1. ZrPbS [P4/nmm, no. 129], -1.5% (001) biaxial strain: GGA-PBE (remark: doubtful: it includes the strain energy of another functional's geometry) energy relative to the unstrained structure 19.50 meV/atom
2. ordered W0.5Mo0.5S1.5Se0.5, 2D sheet, uniaxial strain εyy = -1.6%, y in-plane and ⊥ shortest lattice vector: PBE0@PBE (remark: doubtful) ionization potential (IP) 6.42 eV
3. ordered LiCd0.5Zn0.5F3 [R3, no. 146], ε_[11-20] = +1.6%, uniaxial: SevenNet-0 (machine-learned potential) average volume per atom 11.9 Å^3/atom
4. InGaAlP3 [Cm, no. 8], ε_[010] = -3%, uniaxial: GGA-PBE calculated minimum vertical band gap 1.388 eV
5. Mn2FeTe3 [R32, no. 155], -2.25% (0001) biaxial strain: WC calculated Eg 0.00 eV
6. ScIn3O6 [R3, no. 146], ε_[11-20] = -2%, uniaxial: GGA-PBEsol electron band mass 0.27 m₀
7. CsH2PO4 [P21], -1.6% biaxial strain in the (001) plane: HSE06 calculated Eg 7.25 eV
8. Hg8WSSe6 [P3m1, no. 156]: rVV10 formation enthalpy 0.24 eV/atom
9. ScY2Zn8In [Pmm2, no. 25]: vdW-DF-C09 calculated Eg 0.00 eV
10. cubic PbTiO3, external pressure of 6 GPa: GGA-PBE average volume per atom 12.1 Å^3/atom; vs measured: PbTiO3 (P4mm) at ambient pressure: volume = 12.62 Å³/atom (298 K, diffraction)
11. MoSi2-type Au2Al [I4/mmm]: LDA electronic density of states near the Fermi level (within about 0.2 eV) 0.234 states/eV per atom, average band velocity magnitude at EF 11.63 10⁵ m/s
12. tetragonal GeO2, ε_[001] = -1%, uniaxial: HSE06@PBE calculated minimum vertical band gap 3.578 eV; vs measured: unstrained GeO2 (rutile, P42/mnm): band gap = 4.6 eV (single crystal, spectroscopic ellipsometry)